Simulation summary

Formula & Space group & System & measured & Theory & Remark & Highest-frequency Γ mode without LO–TO splitting [cm^-1] \\
\hline
MoSi2-type CuHf$_{2}$ & I4/mmm & - & - & GGA-PBEsol & without LO-TO splitting & 162 \\
tetragonal ReMgSr$_{2}$S$_{6}$ & I4/m & - & - & MACE-MPA-0 (machine-learned potential) & doubtful: it relaxed to a cell whose proportions differ from the given one's by over 8%; without LO-TO splitting & 362 \\
wurtzite GaN & P63mc & on the lattice of AlN & unstrained GaN (P63mc): highest zone-centre phonon 692 cm⁻¹ (300 K, inelastic x-ray scattering) & GGA-PBEsol & without LO-TO splitting & 760 \\
trigonal Te & P3121 & +2% biaxial strain in the (0001) plane & unstrained Te (crystalline tellurium (helical chains), P3121): highest zone-centre phonon 144 cm⁻¹ (Raman spectroscopy) & GGA-PBEsol & without LO-TO splitting & 128 \\
NaH & Fm-3m & +0.5% biaxial strain in the (001) plane & unstrained NaH (Fm-3m): highest zone-centre phonon 500.3 cm⁻¹ (powder, zone-centre TO phonon) & GGA-PBEsol & without LO-TO splitting & 532 \\
cubic AlLaO$_{3}$ & - & - & - & GGA-PBE & without LO-TO splitting & 648 \\
rhombohedral InAu$_{4}$Ge & R3 & - & - & PET-OMAD-S (machine-learned potential) & without LO-TO splitting & 158 \\
rhombohedral NbZr$_{2}$Hf$_{2}$O$_{10}$ & R$\bar{3}$m & - & - & MACE-MPA-0 (machine-learned potential) & without LO-TO splitting & 605 \\
Ca2Zn5O7 & R3m & - & - & rigid-ion Morse (force field) & without LO-TO splitting & 721 \\
Zn6S5Te & P3m1 & - & - & Stillinger-Weber (force field) & without LO-TO splitting & 455 \\
rhombohedral ordered Cd$_{0.6}$Hg$_{0.4}$Te & R3m & - & - & Stillinger-Weber (force field) & without LO-TO splitting & 201 \\
rhombohedral ZnSiO$_{3}$ & R32 & - & - & rigid-ion Morse (force field) & without LO-TO splitting & 920 \\
orthorhombic CrHg$_{2}$Ge$_{2}$ & Imm2 & - & - & PET-OMat-S (machine-learned potential) & without LO-TO splitting & 184 \\
corundum-type In$_{2}$O$_{3}$ & R$\bar{3}$c & +3% shear, axes [1$\bar{1}$00] and [0001] & unstrained In2O3 (R-3c): highest zone-centre phonon 590.3 cm⁻¹ (powder, room-temperature Raman scattering) & r2SCAN+D3(BJ) & without LO-TO splitting & 622 \\
rhombohedral Pb$_{2}$NCl & R$\bar{3}$m & - & - & PET-OMAD-S (machine-learned potential) & without LO-TO splitting & 351 \\
tetragonal NbErS$_{4}$ & I$\bar{4}$m2 & - & - & MACE-MPA-0 (machine-learned potential) & without LO-TO splitting & 311 \\
PbFCl-type ZrOS & - & ε_[110] = +3%, uniaxial & - & GGA-PBEsol & without LO-TO splitting & 577 \\
α-GaLiO$_{2}$ & - & ε_[11$\bar{2}$0] = +2.4%, uniaxial & - & GGA-PBEsol & without LO-TO splitting & 559 \\
hexagonal AlGaY$_{2}$O$_{6}$ & P$\bar{6}$m2 & - & - & SevenNet-l3i5 (machine-learned potential) & without LO-TO splitting & 751 \\
tetragonal Ti$_{2}$AlAgO$_{6}$ & P4/mmm & - & - & SevenNet-0 (machine-learned potential) & without LO-TO splitting & 823 \\
trigonal ordered Ga$_{0.5}$Al$_{0.5}$As & P3m1 & - & - & GGA-PBEsol & without LO-TO splitting & 367 \\
zinc-blende FeN & F$\bar{4}$3m & ε_[110] = -1.6%, uniaxial & - & PET-OMat-S (machine-learned potential) & without LO-TO splitting & 615 \\
rhombohedral AgNaCl$_{2}$ & R$\bar{3}$m & - & - & GGA-PBE & without LO-TO splitting & 175 \\
SnSi3C4 & P-43m & +1.6% uniaxial strain along [111], other dimensions held & - & DFT-LDA & without LO-TO splitting & 788 \\